Simulation summary

crystal & symmetry & case & method & remark & result & observed \\
\hline
double perovskite La2MgGeO6 & - & Ta_Mg defect, 1 in every 4 substituted & SOGGA & - & calculated largest gap near E_F 3.148 eV; calculated gap between the highest occupied and lowest unoccupied levels 0.344 eV & - \\
SnGe2Si9 & Cm & Pb_Sn defect, 1 in every 4 substituted & r2SCAN+rVV10 & - & calculated largest gap near E_F 0.396 eV; calculated gap between the highest occupied and lowest unoccupied levels 0.396 eV & - \\
Cd3Mg3S2Se4 & P3m1 & - & r2SCAN+rVV10 & - & calculated largest gap near E_F 1.588 eV; calculated gap between the highest occupied and lowest unoccupied levels 1.588 eV & - \\
Bi2SrO4 & C2/m & K_Sr defect, 1 in every 4 substituted & HSE06+D3(BJ) & - & calculated largest gap near E_F 2.103 eV; calculated gap between the highest occupied and lowest unoccupied levels 1.341 eV; net spin magnetisation per cell 1 μ_B; maximum local spin moment 0.352 μ_B & - \\
Y4CaSrS8 & R3m & neutral V_Y defect (4-fold site), cell size N_atoms = 28 & r²SCAN & doubtful: the cells may differ in a second way, such as a distortion that only some of them made, so their differences needn't come from the stated change & calculated largest gap near E_F 1.844 eV; calculated gap between the highest occupied and lowest unoccupied levels 0.532 eV & - \\
CaH2PbO2Br2 & Cm & - & GW (G0W0 from r2SCAN) & - & calculated largest gap near E_F 4.800 eV; calculated gap between the highest occupied and lowest unoccupied levels 4.800 eV & - \\
Pb3S2Te & P-1 & neutral V_Pb defect (next to 5 S and 1 Te), cell size N_atoms = 24 & r²SCAN & - & calculated largest gap near E_F 1.068 eV; calculated gap between the highest occupied and lowest unoccupied levels 0.000 eV & - \\
TaSmO4 & P2/c & - & HSE & doubtful & calculated largest gap near E_F 4.431 eV & TaSmO4 (C2/c): optical gap 3.68 eV (diffuse reflectance) \\
BiTaNa2O6 & R3 & - & TASK & - & calculated largest gap near E_F 1.957 eV; calculated gap between the highest occupied and lowest unoccupied levels 1.957 eV & - \\
Al2GaInN4 & I-42m & neutral Ga_N defect, cell size N_atoms = 40 & HISS & - & calculated largest gap near E_F 1.861 eV; calculated gap between the highest occupied and lowest unoccupied levels 1.528 eV & - \\
Sn3HfO8 & Immm & - & DD-r2SCANH & - & calculated largest gap near E_F 4.620 eV; calculated gap between the highest occupied and lowest unoccupied levels 4.620 eV & - \\
wolframite-type NbInO4 & - & Na_In defect, 1 in every 4 substituted & HSE & - & calculated largest gap near E_F 3.213 eV; calculated gap between the highest occupied and lowest unoccupied levels 0.158 eV; net spin magnetisation per cell 2 μ_B; maximum local spin moment 0.486 μ_B & - \\
Sn2GeSi3N8 & Cm & C substituting for N (site 1 of 6), 1 in 16 & DD-PBE0 & - & calculated largest gap near E_F 1.084 eV; net spin magnetisation per cell 1 μ_B; maximum local spin moment 0.284 μ_B & - \\
Zn5CdS6 & R3 & neutral S_i defect, cell size N_atoms = 24 & HSE12 & - & calculated largest gap near E_F 3.359 eV; calculated gap between the highest occupied and lowest unoccupied levels 3.359 eV & - \\
KICl2 & C2/c & neutral Cl vacancy, 32-atom cell & WC & - & calculated largest gap near E_F 1.106 eV; calculated gap between the highest occupied and lowest unoccupied levels 0.720 eV & - \\
Zn4KP3 & R-3m & - & HSE & - & calculated largest gap near E_F 1.212 eV; calculated gap between the highest occupied and lowest unoccupied levels 1.212 eV & - \\
orthorhombic MgSiO3 perovskite & - & Se_O defect (4-fold site), 1 in every 24 substituted & DD-PBE0 & - & calculated largest gap near E_F 6.801 eV; calculated gap between the highest occupied and lowest unoccupied levels 6.801 eV & undoped MgSiO3 (enstatite, Pbca): band gap 8.8 eV (300 K, normal-incidence specular reflectance) \\
Ga3NPAs & P3m1 & neutral V_Ga defect (site 4 of 6), cell size N_atoms = 36 & HISS & - & calculated largest gap near E_F 0.409 eV; calculated gap between the highest occupied and lowest unoccupied levels 0.000 eV; maximum local spin moment 0.852 μ_B & - \\
VK2Cl3F & Immm & Br_Cl defect (next to 1 V), 1 in every 15 substituted & HSE & not the ground state & calculated largest gap near E_F 3.168 eV; calculated gap between the highest occupied and lowest unoccupied levels 3.168 eV; net spin magnetisation per cell 15 μ_B; maximum local spin moment 2.405 μ_B & - \\
CuFeCl3Br & P1 & - & HSEsol & - & calculated largest gap near E_F 2.186 eV; calculated gap between the highest occupied and lowest unoccupied levels 2.186 eV; maximum local spin moment 3.947 μ_B & - \\
MgSb2P2O10 & P1 & Ge_P defect (site 1 of 2), 1 in every 6 substituted & LDA & - & calculated largest gap near E_F 1.348 eV; calculated gap between the highest occupied and lowest unoccupied levels 0.159 eV & - \\
1T-SnS2 & - & - & HSEsol & - & calculated largest gap near E_F 2.292 eV; calculated gap between the highest occupied and lowest unoccupied levels 2.292 eV & band gap 2.2 eV (2H, indirect) \\
YBiV2O8 & I-4m2 & H substituting for O (site 2 of 2), 12.5% H & GW (G0W0 from r2SCAN) & - & calculated largest gap near E_F 2.590 eV; calculated gap between the highest occupied and lowest unoccupied levels 2.590 eV & undoped Bi0.5Y0.5VO4 (alloy, I41/amd): band gap 2.7 eV (diffuse reflectance onset) \\
TaBi3O7 & C222_1 & - & RS-DDH & - & calculated largest gap near E_F 3.566 eV; calculated gap between the highest occupied and lowest unoccupied levels 3.566 eV & - \\